According to GLLB-SC, triclinic MgZnCl4 (P-1, triclinic) has a calculated band gap of 7.0 eV. At the PBE0@PBE level, an α-quartz GeO2(0001) slab (9.5 Å thick film) shows an ionization energy of 10.0 eV. At the PBE level, trigonal Ga2NAs (P3m1, trigonal) shows a density of states within about 0.4 eV of the Fermi level of 0.135 states/eV per atom. According to rev-vdW-DF2, an orthorhombic Sc3In2N5(010) slab (Immm, orthorhombic) (9.1 Å thick film) has an electron affinity of 3.0 eV. According to PBEsol, the neutral Zn vacancy (VZn) in hexagonal LiZn3 (P63/mmc, hexagonal) (24-atom cell, Zn-rich growth conditions) (remark: doubtful: it includes the strain energy of another functional's geometry) has a defect formation energy of 1.0 eV. According to r2SCAN+D3(BJ), a nanosheet of rhombohedral InS (R3m, rhombohedral) (N = 4 layers) (remark: doubtful) has an ionization energy of 6.2 eV. At the PBE level, a GaAs(110) slab (12.2 Å thick film) shows an ionization energy of 4.9 eV. In experiments on it, the ionisation energy is 5.4 eV (single crystal, (110) face, cleaved surface, photoelectric yield spectra). At the r2SCAN+rVV10 level, rhombohedral GeSb2Te4 (R3m, rhombohedral) shows a calculated band gap of 0.2 eV. According to PBEsol, Ru2NiPt3Al6 (Cm) has a density of states within about 0.4 eV of the Fermi level of 0.367 states/eV per atom and an energy of mixing from RuNi2Al3 and RuPt2Al3 in the Cmmm structure of 5.499 meV/atom. According to optB86b-vdW, a GaN(10-10) slab (8.3 Å thick film) has a calculated smallest direct gap of 1.599 eV. Measurements on bulk GaN (P63mc) find a band gap of 3.42 eV (direct). According to r2SCAN, a rhombohedral MgZn4Te5(11-20) slab (R3m, rhombohedral) (6.5 Å thick film) has an electron affinity of 3.5 eV. At the HSE06@PBE level, K2Sn2O3 (I213) shows a calculated widest gap near the Fermi level of 1.747 eV and a calculated gap between filled and empty levels of 1.747 eV. According to LDA, a hexagonal MoSn2(0001) slab (P6222, hexagonal) (4.9 Å thick film) has a work function of 4.6 eV. At the LDA level, the (11-20) surface of CdZnSSe (P3m1) (4.0 Å film) (remark: doubtful: it includes the strain energy of another functional's geometry) shows a surface energy of 0.4 J/m2. According to PBEsol, an orthorhombic Cs2Te(001) slab (Pnma, orthorhombic) (5.7 Å thick film) has an ionization energy of 2.4 eV. Experiment gives Cs2Te (Pnma) an ionisation energy of 3.5 eV (photoemission threshold, Eg + Ea). According to LDA, a substitutional N impurity at the O site (NO) (site 5 of 6) in monoclinic ZrTiSi2O8 (Pm, monoclinic) (6.25% N substitution) has a net spin moment of the cell of 1 μB and a largest spin moment on one atom of 0.492 μB. According to PBE, a wurtzite SiC(11-20) slab (H-capped slab of thickness 10.8 Å) has an electron affinity of 2.3 eV. According to LDA, a trigonal Al2PSb(11-20) slab (P3m1, trigonal) (6.1 Å thick film) has an electron affinity of 4.8 eV. At the PBEsol level, MgSnAs2 (R3m) (remark: doubtful) shows a density of states within about 0.2 eV of the Fermi level of 0.073 states/eV per atom. At the PBEsol level, Ta2Nb3N5 (P-6m2) shows a density of states within about 0.4 eV of the Fermi level of 0.101 states/eV per atom. At the PET-MAD-S 1.6 (machine-learned potential) level, the neutral N vacancy (VN) (next to 3 Hf and 3 Ti) in trigonal HfZrTiN3 (P3m1, trigonal) (relative to the pure elements, supercell of 24 atoms) shows a defect formation energy of 3.2 eV. According to PBE, a substitutional Cu impurity at the Mg site (CuMg) (site 2 of 2) in cubic Mg4ZrN4 (P-43m, cubic) (site fraction 1/16) has a net spin moment of the cell of 0.999 μB and a largest spin moment on one atom of 0.164 μB. At the PBE level, a monoclinic VCrH(010) slab (Cm, monoclinic) (4.3 Å thick film) shows a work function of 3.7 eV. At the WC level, a MgO(110) slab (22.5 Å thick film) (remark: doubtful: it includes the strain energy of another functional's geometry) shows a surface energy of 2.3 J/m2. Measurements on MgO (Fm-3m) find a surface energy of 1.2 J/m² (298 K). At the AM05 level, cubic MgAl (Fd-3m, cubic) shows a volume of 19 Å³/atom. At the revPBE+D3(BJ) level, a sheet of In2SeS (Cm) (2 layers) (remark: doubtful) shows an ionization energy of 5.7 eV. At the GFN1-xTB (tight binding) level, a substitutional Bi impurity at the Se site (BiSe) (site 4 of 5) in trigonal W3MoS3Se5 (P3m1, trigonal) (site fraction 1/15) shows a calculated gap between filled and empty levels of 0.000 eV. According to r2SCAN+rVV10, a nanosheet of orthorhombic AlGa2N3 (Fmm2, orthorhombic) (N = 2 layers) has a calculated band gap of 2.6 eV. When AlGa2N3 (alloy, P63mc) is measured, the band gap is 4.09 eV (film, photoluminescence peak). At the PBEsol level, monoclinic Mo2SbS2 (P21/m, monoclinic) shows a density of states within about 0.4 eV of the Fermi level of 0.322 states/eV per atom. According to PET-OMat-S (machine-learned potential), a substitutional Zr impurity at the Sr site (ZrSr) in C15 SrPt2 (site fraction 1/8) has a substitution energy of 0.9 eV. At the PBE level, tetragonal Na4Ta2NbBiO12 (I4/mmm, tetragonal) shows an energy of formation of -2.2 eV/atom. According to r2SCAN, monoclinic NaLi3Nb4O12 (C2, monoclinic) has a static permittivity of 20.